Computed values

## PdPb2 (I4/mcm)
PBEsol results
density of states within about 0.2 eV of the Fermi level: 0.490 states/eV per atom
melting point: 735.9 K
experiment: melting point 727 K

## GeSiO4 (C2, monoclinic)
PBEsol results
volume: 15.6 Å³ per atom

## Pb2SbTaO6 (Pmm2, orthorhombic)
PBE results
calculated smallest direct gap: 1.248 eV

## indium (In) (R-3m, rhombohedral)
r2SCAN results
volume: 26.3 Å³ per atom
experiment: In (I4/mmm): volume 25.49 Å³/atom (diffraction)

## Ba2BiSbO6 (C2/m)
HSE06@PBE results
remark: doubtful: the step to a band edge, which was taken from another method's bands, may not hold here
calculated band gap: 2.92 eV

## MnCdS2 (R-3m, rhombohedral)
PBE results
magnetic moment: 0.00 μB per atom

## TiMg2SiO6 (R-3, rhombohedral), ordered, space group R-3, 100% unlike pairs
SevenNet-0 (machine-learned potential) results
formation energy: -2.82 eV per atom

## TiGeO4 (Cmmm, orthorhombic)
PBEsol results
lowest optical phonon at the zone centre (negative if imaginary): 111.0 cm⁻¹

## Ga2NAs (R3m, rhombohedral)
PBEsol+D3(BJ) results
remark: doubtful: it includes the strain energy of another functional's geometry
formation energy: -0.11 eV per atom

## ZnMgSe2 (R3m, rhombohedral)
PW91 results
remark: doubtful: it includes the strain energy of another functional's geometry
formation energy: -0.98 eV per atom

## CSi9 (R3m, rhombohedral)
r2SCAN+rVV10 results
density of states at the Fermi level: 0.029 states/eV per atom

## NiAuSn6Bi2 (C2)
r2SCAN+rVV10 results
density of states within about 0.2 eV of the Fermi level: 0.428 states/eV per atom

## BiSbSTe2 (R3m, rhombohedral)
PBE+D3(BJ) results
lowest optical phonon at the zone centre (negative if imaginary): 42.88 cm⁻¹

## PdK2C2 (P-3m1, trigonal)
PBE results
remark: without LO-TO splitting
highest zone-center phonon: 1836 cm⁻¹
experiment: highest zone-centre phonon 1850 cm⁻¹ (powder, Raman)

## Al2GaYN4 (P-42m, tetragonal)
PBEsol results
bulk modulus: 165 GPa

## Au3Be4Cd (R3, rhombohedral)
SCAN results
density of states within about 0.2 eV of the Fermi level: 0.200 states/eV per atom

## AlScN2 (P3m1, trigonal), +3% isotropic strain within the (0001) plane
PBEsol results
calculated band gap: 2.65 eV

## Sn2Si4C3Ge3 (P3m1, trigonal)
rev-vdW-DF2 results
volume: 17.5 Å³ per atom

## α-MnS (Fm-3m)
LDA results
remark: not the ground state; without LO-TO splitting
highest zone-center phonon: 280 cm⁻¹
experiment: highest zone-centre phonon 185 cm⁻¹ (rock salt, infrared reflectance)

## ReMoS4 (P-6m2, hexagonal), external pressure of 2 GPa
PBE+D3(BJ) results
lattice constant a: 3.117 Å
lattice constant c: 11.72 Å
density: 6.907 g/cm³
mean distance to the nearest neighbour: 2.393 Å
shortest distance from Re to its first shell of neighbours: 2.394 Å
longest distance from Re to its first shell of neighbours: 2.394 Å

## V2CaBaO6 (P-6m2, hexagonal)
MACE-MPA-0 (machine-learned potential) results
lowest optical phonon at the zone centre (negative if imaginary): -171.5 cm⁻¹

## marshite (copper(I) iodide)
GW (G₀W₀@PBE) results
calculated smallest direct gap: 1.747 eV
experiment: band gap 3.1 eV (zincblende)

## NbO (Pm-3m), +2% biaxial strain in the (001) plane
MACE-MPA-0 (machine-learned potential) results
volume: 13.1 Å³ per atom
experiment: unstrained NbO (Pm-3m): volume 12.44 Å³/atom (diffraction)

## LaGdBr6, 2D sheet
LDA results
largest spin moment on one atom: 6.904 μB